Computed values

- diamond cubic silicon: DFT (LDA) (remark: of the electrons alone, at long wavelengths) index of refraction (n) 3.64, birefringence 0.000 [experiment: refractive index = 3.5 (at 1300 nm)]
- calcium silicon nitride (space group Pbca): vdW-DF2 formation enthalpy -1.26 eV atom⁻¹
- copper thiocyanate (space group Pbca): PBE0 lattice constant a 6.744 Å, b 11.006 Å, c 7.317 Å [experiment: a = 6.662, b = 10.994, c = 7.224 Å (diffraction, on the paper's own axes)]
- Ag1 Bi1 P2 Se6 (space group R-3): revPBE+D3 theoretical E_g^dir 1.25 eV [experiment: smallest direct gap = 1.67 eV (20 K, micro-thermoreflectance)]
- HfMo2 (space group Fd-3m): RPBE magnetization M 0.00 μB per atom
- rock-salt lead(II) telluride (space group Fm-3m): HSEsol theoretical E_g^dir 1.03 eV [experiment: smallest direct gap = 0.32 eV (rocksalt, 300 K)]
- Cu2 O5 S2 Sc2 Sr3 (space group I4/mmm): r²SCAN+rVV10 atomisation energy per atom 5.77 eV atom⁻¹
- geversite (platinum diantimonide): revPBE formation enthalpy -0.45 eV atom⁻¹ [experiment: formation enthalpy = -159.6 kJ/mol (powder, high-temperature direct synthesis calorimetry)]